SrYAgTe2Se [Cmcm, No. 63] / HSE06+SOC / Seebeck tensor component S_aa at 600 K without doping: -91 uV/K / thermopower S (undoped, b direction, 600 K): 234 uV/K / Seebeck coefficient along c at zero doping and T = 600 K: -83 uV/K
Ca2Ir2Al [Immm, No. 71] / r²SCAN / main component V_zz of the EFG tensor at Ir: -34.5 ×10²¹ V/m² / η of the EFG at Ir: 0.27
Rb2AgAsS4 [P-1, No. 2] / r2SCAN+SOC / Seebeck coefficient at zero doping and 900 K with 1/τ(E) ∝ DOS(E): -1028 uV/K
half-Heusler ScPdSb [F-43m] / GW (G0W0 from r2SCAN) / calculated E_gap with SO coupling: 0.33 eV; vs experimental value: band gap = 0.23 eV
MgFeIr2 [P4/mmm] / r2SCAN+SOC / Fe orbital magnetic moment (spin quantization axis along c): 0.106 μ_B / Ir orbital magnetic moment (spin quantization axis along c): 0.079 μ_B / Fe orbital moment for magnetization along [110]: 0.094 μ_B / Ir orbital moment for magnetization along [110]: 0.067 μ_B
Zn2InGaO5 [P6_3/mmc, No. 194], valence-band holes / HSE06+SOC / 300 K Seebeck coefficient when doped to 1e+18 carriers per cubic centimeter: 713 uV/K / 300 K Seebeck coefficient when doped to 1e+19 carriers per cubic centimeter: 515 uV/K / 300 K Seebeck coefficient when doped to 1e+20 carriers per cubic centimeter: 322 uV/K / 300 K Seebeck coefficient when doped to 1e+21 carriers per cubic centimeter: 158 uV/K
Sc2FeGa [P4/mmm, No. 123] / r²SCAN / average iron spin moment with its induced spin polarisation included: 1.34 μ_B
YbPd3 [Pm-3m] / r²SCAN / number of 5d electrons per ytterbium atom in filled states: 2.0 / barycentre of the filled part of the Yb 5d band referenced to the Fermi energy: -2.75 eV / number of 4f electrons per ytterbium atom in filled states: 13.4 / barycentre of the filled part of the Yb 4f band referenced to the Fermi energy: -1.29 eV / number of 4d electrons per palladium atom in filled states: 9.4 / barycentre of the filled part of the Pd 4d band referenced to the Fermi energy: -2.42 eV
BaFe4Sb2O12 [I4/m, No. 87] / r²SCAN / Néel transition temperature: 109 K / mean-field ordering temperature: 351 K / Curie–Weiss θ: -386 K / energy span of the magnon dispersion: 38 meV / maximum magnon propagation speed: 9.5 km/s / smallest spin wave velocity: 5.6 km/s
In0.125Al0.375Ga0.5N/In0.1875Al0.8125N heterojunction, coherently strained to (0001)-oriented ZnO / HSE06+SOC (remark: this method failed a lab check: barrier for holes) / valence band offset E_v(In0.125Al0.375Ga0.5N) − E_v(In0.1875Al0.8125N): 0.168 eV
LiOsF6 [R-3, No. 148] / r²SCAN / main component V_zz of the EFG tensor at Os: -0.94 ×10²¹ V/m² / η of the EFG at Os: 0.06
Rb2Cu3Br8 [P-1, No. 2] / r2SCAN+rVV10 / electron DOS mass m_de: 6.9 m0 / CB effective density of states at room temperature: 4.6e+20 cm⁻³ / energy difference from the first conduction band to the next with the same spin: 0.00 eV / effective hole mass: 3.5 m0 / density-of-states mass m_d* for holes: 4.0 m0 / valence band effective density of states N_v at room temperature: 2e+20 cm⁻³
Mn7SnN2 [P4/mmm] / r2SCAN+SOC / anisotropy constant K: -0.012 MJ/m³ / E_MAE: -0.0013 meV per magnetic atom / spin magnetisation: 0.33 T
Ca3Au2Ga7 [R-3m, No. 166], 197Au nuclear gamma resonance (NGR) spectrum / r²SCAN / Au quadrupole splitting: -0.95 mm/s / main component V_zz of the EFG tensor at Au: -8.97 ×10²¹ V/m² / η of the EFG at Au: 0.00
RbCeAuTe3 [Cmcm, No. 63] / r2SCAN+rVV10 / magnitude of the Au quadrupole coupling constant: 71.4 MHz / highest Au NQR frequency: 35.7 MHz
P4_12_12 TeO2(110)/P-3m1 ZrSe2(0001) / r2SCAN+rVV10 with HSE06 band edges / valence band offset E_v(TeO2) − E_v(ZrSe2): -0.15 eV / conduction band offset E_c(TeO2) − E_c(ZrSe2): 3.13 eV
β-Ga2O3 [C2/m], interstitial C, in the growth that favours it most / r2SCAN with HSE06 band edges / energy of formation for net charge +4 with the electron chemical potential at the VBM: -5.37 eV / energy of formation for net charge +2 with the electron chemical potential at the VBM: -1.12 eV / energy of formation for net charge 0 with the electron chemical potential at the VBM: 5.42 eV
Ca4AuIn [C2/c, No. 15], 197Au nuclear gamma resonance (NGR) spectrum / r²SCAN / Au quadrupole splitting: 1.85 mm/s / main component V_zz of the EFG tensor at Au: 17.1 ×10²¹ V/m² / η of the EFG at Au: 0.33
Ba2Pt3Zn6 [P-62m, No. 189] / r²SCAN / main component V_zz of the EFG tensor at Pt: -20.2 ×10²¹ V/m² / η of the EFG at Pt: 0.26
Ba2MnIr3O12 [R-3m] / r²SCAN / main component V_zz of the EFG tensor at Ir: -23.9 ×10²¹ V/m² / η of the EFG at Ir: 0.31 / magnitude of the Ir quadrupole coupling constant: 472 MHz / highest Ir NQR frequency: 240 MHz
AgPtF6 [C2/c, No. 15] / r2SCAN shifted to the HSE06 gap / direct-transition absorption coefficient α(589 nm): 41 per μm
Pnma SnS(100)/C2/m Sb2AsS2(20-1) / r2SCAN+rVV10 with HSE06 band edges (remark: this method missed its lab check) / valence band offset E_v(SnS) − E_v(Sb2AsS2): -0.23 eV / conduction band offset E_c(SnS) − E_c(Sb2AsS2): 0.30 eV
La2Pt6SnB [R-3m, No. 166] / r²SCAN / main component V_zz of the EFG tensor at Pt: -14.0 ×10²¹ V/m² / η of the EFG at Pt: 0.96
Sc3Pt2Zn3 [P-62m, No. 189] / r²SCAN / main component V_zz of the EFG tensor at Pt: 29.7 ×10²¹ V/m² / η of the EFG at Pt: 0.00